Task: estimate the r2SCAN meta-GGA result for monoclinic BaAl2Si2O8 (barium aluminosilicate) (C2/c).
Answer: atomic volume 14 Å^3/atom
Experiment gives BaAl2Si2O8 (P21/c) a volume of 14.35 Å³/atom (diffraction).

Task: estimate the r2SCAN meta-GGA result for monoclinic In1 O5 Si1 Y1 (C2/c).
Answer: atomic volume 13 Å^3/atom

Q: What does r2SCAN meta-GGA give for trigonal Na1 S1 Se1 Ta1 (P3m1)?
A: The volumetric mass density is 6.88 g/cm^3, the energy above the convex hull of competing phases is 35 meV per atom and the cohesive energy is 4.83 eV atom⁻¹.

Q: What does r2SCAN meta-GGA give for orthorhombic Cu5 Ga2 Nb6 (P212121)?
A: The formation energy per atom is -0.2 eV atom⁻¹.